Relaxed structures from a DFT study of interstitial Cr in BN (P63/mmc)

They can include metastable forms and reference structures, such as a clean host or a free molecule. Learned potentials proposed many of the starting structures, and made any amorphous part.

A periodic cell (B48CrN48), relaxed in DD-RSH-CAM:
97
Lattice="3.7508 -6.4965 6.5286 -7.5016 0 6.5286 -5.001 -8.662 0" pbc="T T T"
B -3.731 -9.394 1.634
B -5 -7.197 1.632
B -2.493 -7.213 1.62
N -5.002 -5.753 1.647
N -2.501 -5.774 1.619
B -1.25 -5.052 1.616
B -3.754 -5.046 1.635
N -3.754 -3.606 1.637
N -1.25 -3.609 1.62
B -2.506 -2.887 1.636
B 0 -2.894 1.621
N -2.519 -1.452 1.65
B -1.268 -0.731 1.634
N -6.248 -7.941 1.654
N -3.752 -7.941 1.653
N 0.001 -1.44 1.654
B -3.76 -12.266 4.891
N -5.008 -11.544 4.894
N -2.502 -11.547 4.905
B -7.502 -10.103 4.903
B -5.004 -10.103 4.903
B -2.503 -10.103 4.909
N -8.754 -9.383 4.902
N -6.252 -9.382 4.905
N -3.752 -9.382 4.908
N -1.251 -9.384 4.913
B -8.747 -7.936 4.889
B -6.249 -7.939 4.899
B -3.75 -7.94 4.904
B -1.253 -7.94 4.907
N -7.497 -7.218 4.889
N -4.999 -7.22 4.901
N -2.501 -7.217 4.9
N -0.003 -7.216 4.903
B -7.498 -5.775 4.888
B -5.001 -5.778 4.896
B -2.505 -5.773 4.897
B -0.008 -5.768 4.89
N -6.248 -5.056 4.891
N -3.753 -5.052 4.898
N -1.258 -5.049 4.893
N 1.229 -5.04 4.876
B -6.253 -3.615 4.889
B -3.752 -3.609 4.9
B -1.256 -3.606 4.896
N -5.002 -2.887 4.9
N -2.504 -2.884 4.902
B -4.996 -1.447 4.901
Cr 3.749 -6.496 6.526
N -8.752 -7.941 8.15
B -7.502 -7.217 8.147
N -7.501 -5.774 8.142
N -5.002 -5.775 8.146
N -2.5 -5.773 8.149
B -6.25 -5.052 8.145
N -6.25 -3.608 8.148
B -3.757 -13.71 8.153
N -6.249 -12.272 8.152
N -3.75 -12.27 8.153
B -7.498 -11.55 8.158
B -5 -11.549 8.154
B -2.5 -11.54 8.165
N -9.982 -10.117 8.177
N -7.494 -10.107 8.161
N -5.001 -10.106 8.156
N -2.505 -10.099 8.163
B -8.744 -9.389 8.163
B -6.248 -9.382 8.156
B -3.754 -9.38 8.158
B -1.253 -9.381 8.166
N -6.252 -7.938 8.154
N -3.753 -7.938 8.154
N -1.257 -7.939 8.166
B -5.001 -7.217 8.15
B -2.503 -7.216 8.156
B -0.007 -7.221 8.166
N 0.001 -5.774 8.152
B -3.75 -5.055 8.151
B -1.25 -5.053 8.152
N -3.745 -3.613 8.159
B -4.993 -2.891 8.162
B -7.485 -14.425 11.419
N -8.754 -13.716 11.399
N -6.234 -13.704 11.404
B -8.754 -12.262 11.433
B -6.247 -12.269 11.418
N -4.998 -11.551 11.416
N -7.503 -11.548 11.434
B -7.502 -10.104 11.438
B -5 -10.112 11.419
N -6.251 -9.382 11.434
N -3.752 -9.403 11.407
B -3.752 -7.96 11.421
B -6.261 -7.942 11.433
N -5.001 -7.216 11.4
N -2.504 -7.216 11.399
B -5.022 -5.763 11.418

A periodic cell (B48CrN48, charge -2), relaxed in DD-RSH-CAM with forces of up to 0.35 eV/Å left:
97
Lattice="3.7508 -6.4965 6.5286 -7.5016 0 6.5286 -5.001 -8.662 0" pbc="T T T"
Cr -0.019 -0.011 0.015
N -1.257 -3.605 1.65
B -0.004 -2.863 1.644
B -3.77 -9.219 1.675
N -6.24 -7.964 1.721
B -4.87 -7.32 1.676
N -4.977 -5.798 1.661
B -3.763 -5.065 1.705
B -1.257 -5.053 1.682
N -3.762 -3.616 1.652
B -2.519 -2.894 1.663
N -2.538 -1.463 1.681
N -0.015 -1.423 1.724
B -1.282 -0.74 1.712
N -2.501 -5.78 1.777
B -2.505 -7.22 1.981
N -3.715 -7.92 2.561
B -3.745 -7.94 4.223
N -3.751 -9.399 4.676
N -5.009 -7.212 4.673
N -2.483 -7.207 4.693
B -4.988 -10.093 4.783
B -2.521 -10.101 4.793
N -6.253 -9.379 4.808
N -1.254 -9.382 4.824
B -6.233 -7.926 4.785
B -1.262 -7.929 4.811
B -5.001 -5.796 4.78
B -2.499 -5.787 4.803
N -3.751 -5.052 4.808
B -3.762 -12.265 4.883
N -2.506 -11.551 4.891
N -5.009 -11.542 4.877
B -7.501 -10.095 4.876
N -8.755 -9.379 4.925
B -8.745 -7.926 4.93
N -7.492 -7.213 4.885
N 0.001 -7.215 4.9
B -7.497 -5.775 4.885
B -0.008 -5.767 4.892
N -6.247 -5.058 4.873
N -1.255 -5.046 4.892
N 1.225 -5.038 4.884
B -6.253 -3.621 4.883
B -3.752 -3.614 4.866
B -1.253 -3.604 4.889
N -5.002 -2.889 4.889
N -2.504 -2.882 4.885
B -5.006 -1.443 4.928
N -6.247 -12.274 8.129
N -3.741 -12.287 8.137
B -4.988 -11.561 8.127
B -2.467 -11.584 8.147
B -7.5 -11.546 8.141
N -4.997 -10.113 8.123
N -2.499 -10.123 8.128
B -6.248 -9.386 8.143
B -3.745 -9.393 8.115
B -1.258 -9.392 8.144
N -6.255 -7.939 8.142
N -3.759 -7.945 8.115
N -1.269 -7.944 8.137
B -5.005 -7.215 8.117
B -2.514 -7.218 8.119
N -5.005 -5.767 8.118
N -2.506 -5.771 8.113
N 0 -5.782 8.148
B -1.249 -5.057 8.132
B -6.253 -5.035 8.143
B -3.755 -5.039 8.123
N -6.255 -3.59 8.145
N -3.755 -3.594 8.136
B -3.732 -13.733 8.162
N -10.001 -10.071 8.194
N -7.494 -10.104 8.167
B -8.758 -9.384 8.231
B -7.51 -7.214 8.198
B -0.017 -7.229 8.166
N -7.502 -5.767 8.181
B -5.007 -2.838 8.154
N -8.755 -7.934 8.304
N -8.763 -13.72 11.428
N -4.998 -11.548 11.431
B -7.513 -10.107 11.419
B -4.999 -10.111 11.422
N -6.255 -9.385 11.428
N -3.751 -9.41 11.404
B -3.746 -7.96 11.439
B -6.259 -7.941 11.433
N -5.005 -7.22 11.398
N -2.509 -7.224 11.424
B -5.019 -5.759 11.442
N -6.219 -13.695 11.497
B -8.762 -12.275 11.461
B -6.246 -12.274 11.466
N -7.506 -11.551 11.46
B -7.479 -14.423 11.673

A periodic cell (B48CrN48, charge +2, net moment 2 μB), relaxed in DD-RSH-CAM with forces of up to 0.11 eV/Å left:
97
Lattice="3.7508 -6.4965 6.5286 -7.5016 0 6.5286 -5.001 -8.662 0" pbc="T T T"
Cr -5.002 -8.663 0.009
B -1.245 -5.061 1.642
N -6.239 -7.952 1.696
N -3.759 -7.951 1.696
B -2.475 -7.211 1.665
N -5 -5.768 1.74
N -2.5 -5.781 1.655
B -3.744 -5.049 1.69
N -3.752 -3.612 1.673
N -1.25 -3.614 1.656
B -2.505 -2.901 1.696
B 0 -2.917 1.661
N 0.001 -1.436 1.694
B -3.711 -9.408 1.832
B -5 -7.182 1.81
N -2.511 -1.452 1.755
B -1.288 -0.746 1.82
N 1.24 -5.045 4.785
B -3.759 -12.259 4.857
N -2.501 -11.55 4.893
N -5.003 -11.546 4.889
B -7.497 -10.111 4.907
B -5.002 -10.104 4.913
B -2.502 -10.102 4.913
N -8.752 -9.385 4.888
N -6.251 -9.383 4.899
N -3.751 -9.383 4.902
N -1.252 -9.383 4.92
B -8.74 -7.942 4.854
B -6.249 -7.939 4.91
B -3.75 -7.939 4.92
B -1.257 -7.941 4.91
N -7.5 -7.219 4.882
N -5 -7.219 4.904
N -2.501 -7.218 4.91
N -0.002 -7.215 4.886
B -7.499 -5.775 4.881
B -5.001 -5.775 4.91
B -2.506 -5.775 4.91
B -0.016 -5.772 4.851
N -6.252 -5.052 4.891
N -3.754 -5.052 4.914
N -1.255 -5.053 4.889
B -6.246 -3.617 4.863
B -3.747 -3.612 4.91
B -1.252 -3.61 4.899
N -5.002 -2.884 4.894
N -2.501 -2.888 4.911
B -4.98 -1.455 4.885
B -3.772 -13.705 8.19
N -6.251 -12.274 8.162
N -3.751 -12.276 8.181
B -7.499 -11.551 8.175
B -5.006 -11.548 8.164
B -2.507 -11.543 8.212
N -7.498 -10.108 8.184
N -4.998 -10.108 8.159
N -2.502 -10.109 8.182
B -8.737 -9.389 8.223
B -6.247 -9.387 8.163
B -3.751 -9.384 8.163
B -1.254 -9.386 8.193
N -8.751 -7.946 8.189
N -6.254 -7.943 8.162
N -3.754 -7.94 8.168
N -1.253 -7.942 8.191
B -7.497 -7.219 8.164
B -5.005 -7.222 8.152
B -2.504 -7.221 8.163
B -0.013 -7.219 8.221
N -7.5 -5.777 8.155
N -5.002 -5.778 8.17
N -2.503 -5.778 8.173
N 0.001 -5.776 8.186
B -6.251 -5.059 8.161
B -3.752 -5.056 8.16
B -1.256 -5.052 8.167
N -6.252 -3.61 8.182
N -3.749 -3.613 8.184
B -4.993 -2.902 8.218
N -9.993 -10.115 8.29
B -5.041 -5.752 11.245
B -7.464 -14.415 11.256
N -6.241 -13.707 11.321
N -3.753 -9.393 11.336
B -3.752 -7.979 11.266
N -8.753 -13.726 11.383
B -6.249 -12.259 11.38
B -8.753 -12.245 11.415
N -7.505 -11.547 11.42
N -5.001 -11.548 11.402
B -7.508 -10.1 11.433
B -5.01 -10.112 11.385
N -6.253 -9.379 11.42
B -6.278 -7.948 11.411
N -4.992 -7.209 11.38
N -2.514 -7.209 11.38

A periodic cell (B48CrN48, charge +2, net moment 4 μB), relaxed in DD-RSH-CAM with forces of up to 0.13 eV/Å left:
97
Lattice="3.7508 -6.4965 6.5286 -7.5016 0 6.5286 -5.001 -8.662 0" pbc="T T T"
Cr -5.002 -8.663 0.009
B -2.471 -7.207 1.738
N -2.494 -5.775 1.702
B -1.241 -5.054 1.657
B -3.741 -5.05 1.731
N -3.747 -3.614 1.687
N -1.242 -3.604 1.659
B -2.501 -2.899 1.708
B 0.004 -2.902 1.655
N 0.001 -1.413 1.686
N -6.252 -7.939 1.814
N -3.75 -7.937 1.814
N -4.999 -5.769 1.798
N -2.508 -1.451 1.777
B -3.706 -9.394 1.873
B -5.001 -7.183 1.917
B -1.291 -0.732 1.879
B -8.74 -7.938 4.838
B -0.017 -5.774 4.836
N 1.239 -5.047 4.769
B -6.244 -3.612 4.829
B -4.976 -1.456 4.814
B -3.758 -12.26 4.86
N -2.499 -11.554 4.905
N -4.999 -11.542 4.9
B -7.495 -10.102 4.905
B -4.999 -10.099 4.929
B -2.502 -10.102 4.925
N -8.75 -9.38 4.86
N -6.247 -9.375 4.912
N -3.748 -9.379 4.92
N -1.253 -9.384 4.919
B -6.251 -7.932 4.923
B -3.751 -7.933 4.938
B -1.26 -7.94 4.907
N -7.503 -7.212 4.889
N -5.001 -7.211 4.923
N -2.502 -7.214 4.926
N -0.005 -7.217 4.856
B -7.5 -5.768 4.878
B -5 -5.766 4.92
B -2.501 -5.77 4.922
N -6.252 -5.046 4.888
N -3.749 -5.048 4.926
N -1.251 -5.047 4.895
B -3.742 -3.608 4.904
B -1.251 -3.604 4.907
N -4.997 -2.885 4.856
N -2.498 -2.879 4.914
N -5.003 -10.112 8.149
N -6.25 -7.947 8.148
B -5.001 -7.228 8.136
B -6.251 -5.058 8.149
B -3.754 -5.061 8.145
N -6.256 -12.281 8.16
N -3.756 -12.274 8.218
B -7.502 -11.556 8.167
B -5.012 -11.552 8.17
B -2.509 -11.549 8.246
N -7.503 -10.113 8.179
N -2.501 -10.115 8.186
B -8.737 -9.386 8.238
B -6.252 -9.391 8.152
B -3.753 -9.394 8.153
B -1.252 -9.393 8.196
N -8.747 -7.943 8.219
N -3.751 -7.949 8.151
N -1.25 -7.95 8.186
B -7.493 -7.221 8.168
B -2.501 -7.229 8.15
B -0.013 -7.222 8.236
N -7.499 -5.777 8.155
N -5.005 -5.783 8.154
N -2.506 -5.785 8.162
N -0.003 -5.78 8.214
B -1.259 -5.058 8.169
N -6.255 -3.607 8.17
N -3.753 -3.618 8.174
B -4.995 -2.9 8.215
B -3.777 -13.704 8.261
N -9.992 -10.114 8.305
B -7.462 -14.428 11.197
B -3.752 -7.979 11.158
B -5.048 -5.766 11.202
N -6.245 -13.709 11.297
B -5.012 -10.111 11.344
N -3.754 -9.392 11.277
B -6.281 -7.954 11.336
N -5.003 -7.224 11.261
N -2.502 -7.222 11.261
N -8.755 -13.748 11.389
B -8.757 -12.258 11.42
B -6.251 -12.261 11.367
N -7.511 -11.557 11.416
N -5.005 -11.547 11.388
B -7.512 -10.107 11.418
N -6.259 -9.386 11.372

A periodic cell (B48CrN48, net moment 2 μB), relaxed in DD-RSH-CAM with forces of up to 0.12 eV/Å left:
97
Lattice="3.7508 -6.4965 6.5286 -7.5016 0 6.5286 -5.001 -8.662 0" pbc="T T T"
B -2.492 -7.214 1.622
N -2.501 -5.775 1.621
B -1.249 -5.053 1.621
B -3.754 -5.046 1.645
N -3.754 -3.608 1.642
N -1.251 -3.61 1.643
B -3.73 -9.399 1.697
N -3.755 -7.942 1.669
B -5.011 -7.193 1.709
N -5.002 -5.753 1.681
B -2.507 -2.888 1.661
B 0.001 -2.897 1.662
N -2.519 -1.453 1.699
N -0.001 -1.446 1.726
B -1.273 -0.727 1.725
N -6.263 -7.933 1.795
B -4.991 -1.449 4.816
B -3.762 -12.265 4.882
N -5.009 -11.544 4.9
N -2.505 -11.547 4.888
B -7.503 -10.104 4.891
B -5.007 -10.102 4.911
B -2.504 -10.103 4.908
N -8.75 -9.381 4.862
N -6.254 -9.381 4.911
N -3.754 -9.384 4.916
N -1.253 -9.381 4.913
B -8.746 -7.935 4.858
B -6.25 -7.938 4.903
B -3.752 -7.941 4.917
B -1.253 -7.938 4.915
N -7.497 -7.217 4.89
N -4.999 -7.219 4.913
N -2.503 -7.217 4.91
N -0.001 -7.215 4.909
B -7.501 -5.775 4.887
B -5.003 -5.777 4.901
B -2.506 -5.773 4.907
B -0.011 -5.768 4.892
N -6.251 -5.058 4.889
N -3.754 -5.054 4.9
N -1.259 -5.049 4.901
N 1.229 -5.04 4.86
B -6.252 -3.618 4.86
B -3.754 -3.61 4.886
B -1.257 -3.605 4.9
N -5.002 -2.89 4.857
N -2.506 -2.886 4.897
Cr 3.75 -6.496 6.527
B -6.247 -9.384 8.147
N -8.751 -7.941 8.145
N -6.25 -7.94 8.143
N -3.754 -7.936 8.141
B -7.499 -7.218 8.139
B -5.002 -7.215 8.137
N -7.501 -5.775 8.14
N -4.998 -5.773 8.138
N -2.499 -5.776 8.143
B -6.249 -5.054 8.146
B -3.746 -5.054 8.143
B -3.761 -13.708 8.237
N -6.247 -12.271 8.157
N -3.751 -12.267 8.196
B -7.495 -11.551 8.153
B -4.999 -11.546 8.167
B -2.501 -11.539 8.194
N -9.982 -10.117 8.194
N -7.494 -10.107 8.153
N -4.998 -10.103 8.154
N -2.502 -10.099 8.165
B -8.743 -9.388 8.162
B -3.749 -9.379 8.153
B -1.252 -9.381 8.167
N -1.255 -7.939 8.164
B -2.502 -7.219 8.15
B -0.006 -7.221 8.196
N -0.003 -5.775 8.192
B -1.25 -5.052 8.162
N -6.248 -3.61 8.165
N -3.744 -3.612 8.154
B -4.991 -2.891 8.171
B -7.48 -14.43 11.329
N -8.752 -13.71 11.327
B -3.742 -7.963 11.344
N -2.49 -7.224 11.258
N -6.234 -13.704 11.354
B -8.754 -12.259 11.392
B -6.246 -12.269 11.393
N -7.501 -11.546 11.411
N -5 -11.548 11.412
B -7.505 -10.103 11.433
B -4.999 -10.11 11.408
N -6.252 -9.382 11.433
N -3.75 -9.403 11.373
B -6.26 -7.944 11.431
N -4.998 -7.215 11.384
B -5.023 -5.757 11.356

A periodic cell (B48CrN48, net moment 4 μB), relaxed in DD-RSH-CAM:
97
Lattice="3.7508 -6.4965 6.5286 -7.5016 0 6.5286 -5.001 -8.662 0" pbc="T T T"
B -5.004 -7.199 1.75
B -2.492 -7.217 1.745
N -5.002 -5.752 1.742
N -2.501 -5.776 1.69
B -1.251 -5.055 1.659
B -3.755 -5.047 1.702
N -3.749 -3.606 1.666
N -1.251 -3.612 1.688
B -2.502 -2.889 1.705
B -0.001 -2.892 1.728
N -2.511 -1.448 1.766
B -3.726 -9.39 1.887
N -6.264 -7.944 1.859
N -3.741 -7.945 1.86
N -0.001 -1.448 1.864
B -1.274 -0.725 1.882
B -3.756 -12.265 4.846
B -8.747 -7.938 4.839
N -0.004 -7.214 4.84
B -0.009 -5.77 4.833
N 1.238 -5.043 4.761
B -6.257 -3.617 4.838
B -4.991 -1.447 4.788
N -5.003 -11.547 4.911
N -2.501 -11.548 4.859
B -7.501 -10.106 4.91
B -5.002 -10.104 4.94
B -2.501 -10.105 4.91
N -8.75 -9.382 4.854
N -6.252 -9.383 4.942
N -3.751 -9.383 4.94
N -1.251 -9.381 4.902
B -6.252 -7.939 4.931
B -3.752 -7.939 4.941
B -1.253 -7.938 4.897
N -7.501 -7.218 4.903
N -5.001 -7.22 4.944
N -2.502 -7.216 4.929
B -7.503 -5.775 4.888
B -5.004 -5.777 4.92
B -2.506 -5.772 4.919
N -6.252 -5.058 4.897
N -3.755 -5.051 4.92
N -1.255 -5.051 4.897
B -3.753 -3.608 4.898
B -1.253 -3.608 4.91
N -5.003 -2.887 4.85
N -2.502 -2.886 4.916
Cr 3.75 -6.496 6.527
N -6.251 -12.27 8.137
B -7.501 -11.548 8.144
N -4.998 -10.106 8.133
B -6.247 -9.383 8.135
B -3.749 -9.38 8.133
N -6.251 -7.94 8.125
N -3.751 -7.937 8.109
B -5 -7.218 8.112
B -2.501 -7.217 8.123
N -5.003 -5.774 8.114
N -2.501 -5.773 8.112
B -6.252 -5.051 8.144
B -3.751 -5.053 8.114
B -1.251 -5.05 8.144
N -3.749 -3.61 8.142
N -3.749 -12.27 8.204
B -4.999 -11.549 8.155
B -2.496 -11.539 8.216
N -7.497 -10.105 8.157
N -2.5 -10.097 8.157
B -8.744 -9.387 8.22
B -1.249 -9.382 8.166
N -8.749 -7.943 8.214
N -1.252 -7.939 8.151
B -7.5 -7.219 8.156
B -0.007 -7.219 8.215
N -7.501 -5.776 8.152
N -0.003 -5.775 8.2
N -6.251 -3.608 8.194
B -4.997 -2.891 8.207
B -3.762 -13.71 8.265
N -9.991 -10.113 8.293
B -7.478 -14.431 11.171
N -8.752 -13.709 11.19
N -5.011 -7.212 11.194
N -2.489 -7.212 11.194
B -5.027 -5.767 11.166
N -6.242 -13.708 11.288
B -8.752 -12.265 11.326
B -6.251 -12.267 11.349
N -3.752 -9.405 11.312
B -3.748 -7.958 11.304
B -6.261 -7.939 11.308
N -5.003 -11.551 11.388
N -7.503 -11.545 11.366
B -7.501 -10.101 11.395
B -4.999 -10.11 11.351
N -6.252 -9.379 11.363

A periodic cell (B48CrN48, charge -2, net moment 2 μB), relaxed in DD-RSH-CAM:
97
Lattice="3.7508 -6.4965 6.5286 -7.5016 0 6.5286 -5.001 -8.662 0" pbc="T T T"
B -3.761 -9.24 1.73
B -4.892 -7.302 1.74
N -4.984 -5.79 1.71
B -3.762 -5.065 1.731
B -1.255 -5.052 1.7
N -3.762 -3.618 1.667
N -1.256 -3.605 1.683
B -2.518 -2.898 1.7
B -0.004 -2.864 1.706
N -2.54 -1.466 1.741
N -6.254 -7.964 1.849
N -2.498 -5.78 1.795
N -0.019 -1.427 1.816
B -1.29 -0.742 1.821
B -2.497 -7.216 2.006
N -3.709 -7.917 2.573
B -3.743 -7.938 4.254
N -3.753 -9.398 4.694
N -5.009 -7.212 4.691
N -2.48 -7.204 4.712
B -4.99 -10.094 4.798
B -2.521 -10.1 4.795
N -6.252 -9.378 4.824
N -1.253 -9.382 4.825
B -6.235 -7.925 4.794
B -1.261 -7.93 4.819
B -5.003 -5.795 4.791
B -2.499 -5.784 4.819
N -3.752 -5.054 4.82
B -5.002 -1.444 4.84
B -3.763 -12.264 4.869
N -5.01 -11.543 4.889
N -2.508 -11.549 4.869
B -7.5 -10.096 4.871
N -8.753 -9.38 4.882
B -8.747 -7.927 4.88
N -7.495 -7.214 4.883
N 0.002 -7.213 4.895
B -7.498 -5.776 4.88
B -0.007 -5.765 4.885
N -6.25 -5.058 4.875
N -1.254 -5.045 4.903
N 1.226 -5.038 4.851
B -6.252 -3.621 4.855
B -3.753 -3.615 4.861
B -1.255 -3.603 4.901
N -5.002 -2.892 4.852
N -2.506 -2.882 4.89
Cr 3.696 -6.522 6.55
N -6.246 -12.274 8.138
B -4.988 -11.56 8.143
B -7.497 -11.546 8.144
N -4.997 -10.112 8.126
N -2.5 -10.119 8.139
B -6.247 -9.385 8.14
B -3.746 -9.391 8.116
N -6.252 -7.937 8.135
N -3.757 -7.943 8.108
N -1.267 -7.946 8.141
B -5.002 -7.213 8.109
B -2.51 -7.218 8.12
N -5.003 -5.765 8.114
N -2.503 -5.771 8.115
B -1.248 -5.057 8.147
B -3.751 -5.041 8.124
N -3.751 -3.596 8.14
B -3.737 -13.733 8.246
N -3.742 -12.286 8.179
B -2.473 -11.577 8.183
N -9.996 -10.078 8.229
N -7.493 -10.103 8.168
B -8.755 -9.383 8.245
B -1.257 -9.393 8.154
B -7.506 -7.213 8.199
B -0.018 -7.229 8.201
N -7.5 -5.767 8.187
N -0.002 -5.784 8.187
B -6.252 -5.034 8.15
N -6.253 -3.59 8.171
B -5.002 -2.844 8.177
N -8.752 -7.932 8.314
N -8.762 -13.71 11.318
B -3.739 -7.961 11.329
N -5.004 -7.221 11.334
N -2.497 -7.231 11.277
B -5.017 -5.755 11.348
N -6.222 -13.696 11.396
B -8.76 -12.271 11.394
B -6.245 -12.274 11.41
N -7.505 -11.549 11.417
N -4.997 -11.548 11.413
B -7.512 -10.107 11.402
B -5 -10.113 11.396
N -6.254 -9.385 11.409
N -3.751 -9.409 11.358
B -6.259 -7.942 11.4
B -7.479 -14.428 11.528

A periodic cell (B48CrN48, charge -1, net moment 1 μB), relaxed in DD-RSH-CAM with forces of up to 0.18 eV/Å left:
97
Lattice="3.7508 -6.4965 6.5286 -7.5016 0 6.5286 -5.001 -8.662 0" pbc="T T T"
B -3.745 -5.058 1.647
N -3.741 -3.618 1.635
B -2.493 -2.892 1.645
N -2.491 -1.449 1.65
B -3.75 -9.383 1.655
N -6.251 -7.946 1.669
N -3.749 -7.941 1.664
B -5.001 -7.223 1.657
B -2.499 -7.222 1.65
N -4.996 -5.78 1.653
N -2.496 -5.779 1.654
B -1.242 -5.06 1.651
N -1.244 -3.616 1.655
B 0.007 -2.893 1.655
N 0.005 -1.449 1.665
B -1.244 -0.727 1.659
B -3.734 -12.287 4.942
N -4.985 -11.563 4.916
N -2.478 -11.565 4.944
B -7.481 -10.124 4.901
B -4.979 -10.123 4.904
B -2.475 -10.127 4.909
N -8.727 -9.401 4.91
N -6.228 -9.403 4.897
N -3.726 -9.404 4.896
N -1.224 -9.402 4.895
B -8.724 -7.953 4.929
B -6.224 -7.96 4.903
B -3.723 -7.961 4.894
B -1.223 -7.958 4.89
N -7.47 -7.238 4.916
N -4.973 -7.241 4.886
N -2.474 -7.237 4.881
N 0.026 -7.234 4.893
B -7.474 -5.796 4.915
B -4.976 -5.799 4.896
B -2.48 -5.794 4.893
B 0.022 -5.785 4.918
N -6.222 -5.08 4.904
N -3.729 -5.072 4.886
N -1.234 -5.069 4.904
B -6.231 -3.637 4.911
B -3.732 -3.628 4.896
B -1.231 -3.627 4.907
N -4.98 -2.906 4.9
N -2.481 -2.905 4.898
B -4.978 -1.461 4.921
N 1.254 -5.056 4.961
N -3.749 -7.96 7.97
N -5.002 -10.115 8.135
N -2.496 -10.114 8.134
B -6.254 -9.386 8.133
B -3.749 -9.391 8.082
B -1.24 -9.39 8.138
N -6.267 -7.955 8.11
N -1.23 -7.96 8.117
B -7.499 -7.23 8.149
B -5.001 -7.239 8.122
B -2.496 -7.243 8.124
N -5 -5.784 8.074
N -2.501 -5.786 8.089
N -3.75 -3.589 8.145
B -3.752 -13.721 8.188
N -6.254 -12.279 8.174
N -3.749 -12.276 8.178
B -5.004 -11.556 8.168
B -2.497 -11.553 8.168
B -7.506 -11.547 8.159
N -10.004 -10.102 8.171
N -7.503 -10.106 8.151
B -8.752 -9.385 8.162
N -8.755 -7.943 8.166
B 0.003 -7.233 8.161
N -7.497 -5.781 8.17
N 0.001 -5.784 8.184
B -6.245 -5.059 8.153
B -1.252 -5.062 8.167
B -3.752 -5.04 8.166
N -6.247 -3.613 8.177
B -4.995 -2.883 8.165
Cr -3.726 -6.5 9.808
B -7.472 -10.123 11.433
B -4.969 -10.129 11.443
N -6.222 -9.4 11.425
B -6.222 -7.954 11.433
B -3.722 -7.976 11.426
B -7.47 -14.44 11.501
N -6.205 -13.722 11.495
B -8.726 -12.287 11.523
B -6.219 -12.29 11.47
N -7.472 -11.564 11.469
N -4.97 -11.57 11.452
N -3.723 -9.427 11.46
N -4.972 -7.231 11.512
N -2.473 -7.233 11.527
B -4.981 -5.775 11.491
N -8.726 -13.718 11.636

A periodic cell (B48CrN48, charge -1, net moment 3 μB), relaxed in DD-RSH-CAM with forces of up to 0.13 eV/Å left:
97
Lattice="3.7508 -6.4965 6.5286 -7.5016 0 6.5286 -5.001 -8.662 0" pbc="T T T"
B -1.244 -5.059 1.643
N -3.743 -3.619 1.639
B -2.494 -2.896 1.648
B 0.009 -2.893 1.649
B -3.747 -9.387 1.657
N -6.248 -7.946 1.67
N -3.752 -7.945 1.668
B -5.001 -7.221 1.661
B -2.502 -7.225 1.651
N -4.998 -5.778 1.656
N -2.496 -5.782 1.656
B -3.744 -5.059 1.652
N -1.242 -3.615 1.652
N -2.491 -1.454 1.652
N 0.005 -1.449 1.669
B -1.245 -0.728 1.66
B -3.734 -12.289 4.947
N -4.983 -11.562 4.91
N -2.478 -11.565 4.946
B -7.48 -10.123 4.907
B -4.979 -10.122 4.898
B -2.475 -10.126 4.912
N -8.725 -9.4 4.937
N -6.228 -9.401 4.894
N -3.726 -9.403 4.892
N -1.225 -9.401 4.906
B -6.223 -7.958 4.899
B -3.723 -7.96 4.888
B -1.222 -7.957 4.902
N -7.469 -7.238 4.917
N -4.972 -7.239 4.881
N -2.474 -7.236 4.878
N 0.025 -7.233 4.925
B -7.475 -5.796 4.918
B -4.976 -5.796 4.892
B -2.479 -5.792 4.889
B 0.021 -5.784 4.936
N -6.224 -5.078 4.904
N -3.729 -5.071 4.88
N -1.233 -5.068 4.897
B -6.231 -3.635 4.937
B -3.732 -3.626 4.901
B -1.23 -3.625 4.901
N -4.979 -2.906 4.928
N -2.48 -2.905 4.898
B -8.723 -7.952 4.951
N 1.256 -5.058 4.985
B -4.976 -1.462 4.976
N -6.219 -0.744 5.093
N -3.75 -7.96 7.973
N -5.005 -5.777 7.984
N -2.491 -5.777 7.98
N -6.25 -12.275 8.137
B -7.505 -11.549 8.127
N -7.504 -10.109 8.145
N -5.004 -10.113 8.128
N -2.495 -10.114 8.132
B -6.258 -9.387 8.12
B -3.75 -9.393 8.085
B -1.24 -9.388 8.131
N -6.268 -7.955 8.081
N -1.228 -7.957 8.093
B -7.502 -7.231 8.128
B -5.012 -7.234 8.055
B -2.487 -7.235 8.063
B 0.007 -7.232 8.141
N -7.501 -5.782 8.142
B -6.248 -5.059 8.101
B -1.251 -5.058 8.101
B -3.747 -5.04 8.051
N -6.246 -3.615 8.149
N -3.75 -3.592 8.092
B -4.995 -2.884 8.14
B -3.751 -13.723 8.176
N -3.749 -12.279 8.171
B -5.002 -11.555 8.152
B -2.5 -11.553 8.166
N -10 -10.104 8.173
B -8.75 -9.385 8.16
N -8.757 -7.943 8.162
N 0.002 -5.783 8.151
Cr -3.735 -6.508 9.804
N -6.206 -13.723 11.527
B -8.725 -12.285 11.521
B -6.218 -12.291 11.487
N -7.471 -11.564 11.478
N -4.971 -11.569 11.462
B -7.473 -10.123 11.454
B -4.969 -10.13 11.479
N -6.223 -9.403 11.468
N -3.724 -9.424 11.514
B -6.224 -7.957 11.504
B -4.987 -5.782 11.545
B -7.462 -14.445 11.555
N -8.726 -13.718 11.632
B -3.725 -7.977 11.552
N -4.982 -7.24 11.625
